In the lab, Y2C (R-3m) shows a volume of 22.71 Å³/atom (diffraction). Calculations on diyttrium carbide [P-3m1, no. 164] with r2SCAN-L yield a volume of 23 Å³ per atom.
With GGA-PBEsol, we obtain for In3Al2P5 [I-4m2] a volume of 23 Å³ per atom.
Calculations on GaAl3N3Sb [P3m1, no. 156] with rVV10 yield a volume of 15 Å³ per atom.
Calculations on Zn3AgCu2 [P4/mmm, no. 123] with SG4 yield a volume of 13 Å³ per atom.